PbO (P4/nmm): calculated and measured properties

Density: calculated: HSE06+D3 9 g/cm³; r2SCANh 8.74 g/cm³; DFT-PBE 8.02 g/cm³; r2SCAN+rVV10 10.05 g/cm³; DFT (r2SCAN) 8.74 g/cm³; rev-vdW-DF2 8.95 g/cm³; r2SCAN+U 8.74 g/cm³; hybrid DFT (HSE06) 8.3 g/cm³; rVV10 8.916 g/cm³ | measured: 9350 kg/m³, or 9.35 g/cm³ (red, 298 K); 9.28 g/cm³ (red, tetragonal, 293 K)
Lattice constant a: calculated: revPBE+D3 4.049 Å; r2SCAN0 3.942 Å; r2SCAN+D3 3.981 Å; r2SCAN+D4 3.984 Å; hybrid DFT (HSE06) 3.98 Å; PBE+D3 4.035 Å; PBE0 3.978 Å; DFT-PBEsol 3.987 Å; DFT (r2SCAN) 3.987 Å; HSEsol 3.935 Å; r2SCAN+rVV10 3.483 Å; DFT (LDA) 3.944 Å; r2SCANh 3.968 Å; DFT-PBE 4.056 Å | measured: 3.976 Å (tetragonal)
Lattice constant c: calculated: r2SCAN+rVV10 6.078 Å; PBE+D3 4.994 Å; r2SCAN+D4 5.121 Å; HSE06+D3 4.899 Å; hybrid DFT (HSE06) 5.628 Å; DFT (LDA) 4.891 Å; PBE0 5.594 Å; r2SCANh 5.381 Å; HSEsol 5.22 Å; r2SCAN0 5.445 Å; DFT-PBEsol 5.088 Å; rVV10 4.992 Å; DFT-PBE 5.616 Å; DFT (r2SCAN) 5.333 Å | measured: 5.02 Å (α, tetragonal); 5.023 Å (red, tetragonal, 300 K)
Cohesive energy: calculated: DFT (r2SCAN) 4.08 eV/atom; r2SCAN+rVV10 4.25 eV/atom; AFQMC on cohesion (with the RPA's size correction) 4.286 eV/atom; diffusion Monte Carlo on cohesion (with LDA's fixed nodes) 4.17 eV/atom; DFT-PBE 4.13 eV/atom | measured: 3.4214 eV per atom (red, 0 K)
Static dielectric constant: calculated: HSEsol 14.4; r2SCAN0 13.6; DFT-PBE 14.5; r2SCAN+D3 15.5; DFT (r2SCAN) 14.5; DFT (LDA) 16.1; DFT-PBEsol 15.8; r2SCAN+rVV10 15.8; PBE0 13.7; r2SCAN+D4 15.5; PBE+D3 17.1; revPBE+D3 18.3; r2SCANh 14.1; hybrid DFT (HSE06) 13.6 | measured: 25.9 (tetragonal)
Volume: calculated: DFT (LDA) 18.8 Å³/atom; r2SCANh 21.19 Å³/atom; DFT-PBEsol 20.23 Å³/atom; PBE0 22.13 Å³/atom; r2SCAN+D4 20.32 Å³/atom; r2SCAN+U 21.2 Å³/atom; DFT-PBE 23.1 Å³/atom; revPBE+D3 19.94 Å³/atom; r2SCAN0 21.15 Å³/atom; rVV10 20.78 Å³/atom; r2SCAN+D3 20.11 Å³/atom; hybrid DFT (HSE06) 22.29 Å³/atom; DFT (r2SCAN) 21.2 Å³/atom; r2SCAN+D3(BJ) 20.05 Å³/atom | measured: 19.84 Å³/atom (diffraction)